crystal & symmetry & method & remark & ΔE$_{f}$ [eV/atom] & observed \\
\hline
Ba$_{2}$Mg$_{4}$PbSn$_{3}$ & P$\bar{4}$m2 & PET-OMat-S (machine-learned potential) & - & -0.47 & - \\
MgBeMn$_{2}$Te$_{4}$ & Cm & HSE06 & doubtful: it includes the strain energy of another functional's geometry & -0.67 & - \\
Fe$_{2}$Ni$_{3}$Ge & P$\bar{3}$m1 & PBEsol & - & -0.11 & - \\
elpasolite K$_{2}$LiAlH$_{6}$ & - & HSE06 & - & -0.30 & - \\
CdSnZn2O4 & Pmm2 & MACE-MPA-0 (machine-learned potential) & doubtful: it relaxed to a cell whose proportions differ from the given one's by over 8% & -1.17 & - \\
LiSe$_{8}$ & Cm & r²SCAN & - & -0.07 & - \\
YTaBi$_{2}$O$_{8}$ & Imm2 & HSE06 & doubtful: it includes the strain energy of another functional's geometry & -2.07 & - \\
KLuTe$_{2}$ & R$\bar{3}$m & r²SCAN & - & -1.59 & - \\
RuVMo$_{2}$N$_{2}$ & Amm2 & RPA@r2SCAN & - & -0.18 & - \\
LaPtSbO$_{6}$ & P312 & LDA & doubtful: it includes the strain energy of another functional's geometry & -2.11 & - \\
VNi2Sn & P21/m & BEEF-vdW & doubtful: it includes the strain energy of another functional's geometry & -0.11 & - \\
Cs2CaZn2S4 & C2/m & PBEsol & - & -1.30 & - \\
ScHfZr$_{2}$N$_{4}$ & P2/m & LDA & doubtful: it includes the strain energy of another functional's geometry & -2.25 & - \\
CdTiO$_{3}$ & Pna2$_{1}$ & LDA & doubtful: it includes the strain energy of another functional's geometry & -2.54 & CdTiO3 (R-3): formation enthalpy = -1231 kJ/mol (298 K, Barin's thermochemical tables) \\
Sc4FePt & P4/mmm & WC & doubtful: it includes the strain energy of another functional's geometry & -0.44 & - \\
HMnOBr & Cmc2$_{1}$ & PBEsol & - & -1.06 & - \\